DFT results

In the lab, YVO4 (I41/amd) shows a volume of 13.28 Å³/atom (diffraction). scheelite-type yttrium orthovanadate was studied in DFT (LDA), where its volume per atom equals 11 Å³/atom.

Within r2SCAN+rVV10, Ni<sub>2</sub>AgZn [P4/mmm] is found to have a volume per atom of 12 Å³/atom.

Measurements on H5NF2 (Pmna) find a volume of 7.87 Å³/atom (diffraction). Within HSE06+D3, H5NF2 [Imm2] is found to have a volume per atom of 8 Å³/atom.

Within r2SCAN+D3(BJ), K2CuI [Cmcm] is found to have a volume per atom of 38 Å³/atom.

Within MS2, Li<sub>4</sub>Se<sub>3</sub>S [P3m1] is found to have a volume per atom of 18 Å³/atom.

Within MS2, MgPt<sub>6</sub>Sn [P4/mmm] is found to have a volume per atom of 15 Å³/atom.

RbSc<sub>2</sub>Br<sub>7</sub> [Cmmm] was studied in MS0, where its volume per atom equals 32 Å³/atom.

Within DFT (r2SCAN), Ba2TiSnO6 [Fm-3m] is found to have a volume per atom of 13 Å³/atom.

BaCa<sub>4</sub>Cd [P4/mmm] was studied in PET-OMAD-S (machine-learned potential), where its volume per atom equals 38 Å³/atom.

InAl<sub>3</sub>P<sub>3</sub>Bi [P3m1] was studied in LAK, where its volume per atom equals 25 Å³/atom.

Li2AuCoO4 [Pm] was studied in DFT-PBEsol, where its volume per atom equals 12 Å³/atom.

In experiments on RhSn2 (I4/mcm), the volume is 19.37 Å³/atom (diffraction). RhSn<sub>2</sub> [I4/mcm] was studied in optB88-vdW, where its volume per atom equals 21 Å³/atom.

When Cu2CdSnSe4 (I-42m) is measured, the volume is 24.26 Å³/atom (diffraction). stannite copper cadmium tin selenide was studied in r2SCAN+D3(BJ)+SOC, where its volume per atom equals 24 Å³/atom.

HfAu<sub>2</sub>Mg [P4/mmm] was studied in SevenNet-l3i5 (machine-learned potential), where its volume per atom equals 19 Å³/atom.

aluminum sulfide [Pbcn] was studied in hybrid DFT (HSE06), where its volume per atom equals 17 Å³/atom.

TiWRu6 [P4/mmm] was studied in DFT-PBEsol, where its volume per atom equals 14 Å³/atom.

Within r2SCAN+D3(BJ)-ATM, CGa<sub>4</sub>Cl<sub>6</sub>O [R3m] is found to have a volume per atom of 25 Å³/atom.

Within hybrid DFT (HSE06), LiSe [P-1] is found to have a volume per atom of 21 Å³/atom.

Au7Co [Fm-3m] was studied in optB86b-vdW (remark: not the ground state), where its volume per atom equals 17 Å³/atom.

TiSi2-type RuAl<sub>2</sub> (uniaxially strained by +0.75% along [010]) was studied in DFT-PBEsol, where its volume per atom equals 14 Å³/atom.

In the lab, CuAlSe2 (I-42d) shows a volume of 21.54 Å³/atom (diffraction). CuAu-ordered copper aluminum diselenide was studied in PET-MAD-S 1.6+D3(BJ) (machine-learned potential), where its volume per atom equals 21 Å³/atom.

Within DFT (LDA), Ti<sub>2</sub>Ta<sub>3</sub>WC<sub>3</sub> [P3m1] is found to have a volume per atom of 13 Å³/atom.

Ba<sub>2</sub>ZrSnO<sub>6</sub> [Fm-3m] was studied in hybrid DFT (HSE06), where its volume per atom equals 14 Å³/atom.

Within DFT-PBEsol, YScAg<sub>4</sub> [C2/m] (ε<sub>biax</sub> = +1% in the (010) plane) is found to have a volume per atom of 19 Å³/atom.